PBEsol run on Ba1 O3 Zn2 [Immm] finished: Wulff-shape surface energy Σγ_hkl A_hkl/ΣA_hkl = 0.83 J m-2, fraction of the Wulff shape covered by the predominant {hkl} family = 28 %, flatness of the Wulff construction = 1.23, elongation of the Wulff polyhedron = 1.06, sphericity of the Wulff shape = 0.949, E_form (5 nm NP) = -1.786 eV per atom
r2SCAN run on C2 Co1 Lu1 [Amm2] finished: V/N = 11 Å³/atom
r2SCAN run on Cd1 Pt2 U2 [P4/mbm] finished: E_surf for the lowest-energy termination of the most easily formed face = 0.97 J m-2
r2SCAN run on Cu1 Fe3 Hf2 [P6_3/mmc] finished: heat of formation = -0.2 eV per atom
PBEsol run on rock-salt lutetium monotelluride [Fm-3m] finished: V/N = 26 Å³/atom; vs lab value: volume 26.48 Å³/atom (diffraction)
r2SCAN run on As1 La1 Te1 [Pnma], neutral tellurium monovacancy, Te-rich finished: defect formation enthalpy ΔH_f = 3.0 eV
r2SCAN run on Ba2 Hf1 O6 Ti1 [P4mm], (102) facet finished: surface energy per unit area = 1.3 J m-2
r2SCAN run on Ca4B6O13 [I-43m] finished: heat of formation = -2.9 eV per atom
r2SCAN+rVV10 run on K3GaTe3 [P21/c] finished: heat of formation = -1.0 eV per atom
r2SCAN run on Hf3 O1 Zr1 [C2/m], (001) facet (remark: on (001), N next to Hf and Zr, H to Hf) finished: r2SCAN activation energy for dissociation of adsorbed NH3 = 0.42 eV, final-state energy for NH3 dissociation onto adjacent sites (r2SCAN) = -2.91 eV, NH3 dissociation TS energy (r2SCAN) = -0.657 eV
r2SCAN run on B2 Ba1 Na4 O30 Si10 Ti2 [P-1], (02-1) facet finished: surface energy per unit area = 1.2 J m-2
r2SCAN run on Cu16Zn7TiSn8Se24S8 [P1] finished: heat of formation = -0.5 eV per atom
r2SCAN+rVV10 run on Pd5 Sr1 [P6/mmm] finished: bulk modulus = 128 GPa
r2SCAN run on Pd2Ag [I4/mmm], (105) surface finished: work function φ = 4.8 eV
r2SCAN run on EuH2 (europium dihydride) [Pnma], (100) facet finished: surface energy per unit area = 0.7 J m-2
r2SCAN run on Ga1 W2 [P-3m1] finished: heat of formation = 0.2 eV per atom